When BiSBr (Pnma) is measured, the band gap is 1.95 eV (experimental value quoted from Springer Materials). BiSBr [No. 11] was studied in HSE06+D3(BJ), where its calculated largest energy gap near the Fermi level equals 2.076 eV and its calculated E_LUMO − E_HOMO equals 2.076 eV. Experimentally, Ta2NiO6 (P42/mnm) has an ordered moment of 1.6 μB (for Ni, 1.5 K, neutron powder diffraction). trirutile Ta2NiO6 was studied in HISS, where its calculated largest energy gap near the Fermi level equals 5.165 eV, its calculated E_LUMO − E_HOMO equals 5.165 eV and its largest single-site spin moment (m_max) equals 1.781 μ_B.